formula, symmetry, system, observed, theory, remark, result
LuSi2NbO8, I-4m2, -, -, r2SCAN, -, formation energy per atom -3.2 eV/atom
ferroelectric LiNbO3, R3c, -, band gap = 4.0 eV (approximate), PBEsol, -, computed largest gap near EF 3.499 eV; computed highest occupied to lowest unoccupied eigenvalue gap 3.499 eV
CdScInO4, R3m, -, -, HSE06, -, computed largest gap near EF 2.574 eV; computed highest occupied to lowest unoccupied eigenvalue gap 2.574 eV
rutile-type SiO2, -, "(110) surface, 11.9 Å thick", SiO2 (amorphous): ionisation energy = 9.4 eV, PBE, -, ionization potential (IP) 7.8 eV
NiB, Cmcm, "(001) surface, 8.9 Å thick", -, LDA, doubtful: it includes the strain energy of another functional's geometry, surface energy σ 3.0 J/m²
NbAs2, I4/mmm, -, -, PBE+D3(BJ), -, "near-Fermi-level density of states (DOS, window half-width ≈ 0.4 eV) 0.445 states/eV per atom"
ordered Sn0.5Ge0.5O2, Pc, "aluminum substituting for germanium (Al_Ge), on 1 of 4 sublattice sites", -, r2SCAN, -, a-axis length 5.247 Å; cell length b 7.695 Å; c-axis lattice parameter 5.116 Å; average distance from the impurity site to the 4 nearest atoms 1.745 Å; volume change per atom 2.062 %
TiCoGe, P-62m, -, -, AM05, -, mean atomic volume 13 Å3/atom
ordered W0.5Mo0.5S1.5Te0.5, -, atomically thin sheet, -, PBE, doubtful, EA 4.4 eV
TiNbO4, I-4m2, "(100) surface, 3.9 Å thick", -, RPBE, doubtful: it includes the strain energy of another functional's geometry, surface energy σ 0.4 J/m²
Fe9In2GeC3, P-3m1, -, -, RPBE, -, computed band gap 0.0 eV
FePdSi4, R-3m, "(11-20) surface, 3.8 Å thick", -, PBEsol, -, "near-Fermi-level density of states (DOS, window half-width ≈ 0.2 eV) 0.521 states/eV per atom; spin polarization ratio near the Fermi energy -24.37 %; largest on-site spin moment 0.817 μ_B"
MnP-type NiSi, Pnma, "(100) surface, 10.3 Å film", -, PW91, doubtful: it includes the strain energy of another functional's geometry, surface energy σ 2.1 J/m²
Sn3Se5S, R3, "atomically thin sheet, layer number N = 1", -, HSE06@PBE, doubtful, EA 5.1 eV
TiTaCo6, P4/mmm, "Mo substituting for Ta, 1 in 4", -, r2SCAN, -, "near-Fermi-level density of states (DOS, window half-width ≈ 0.4 eV) 0.846 states/eV per atom"
α-Ca, -, -, "volume = 43.93 Å³/atom (298 K, diffraction)", PBE, -, mean atomic volume 42 Å3/atom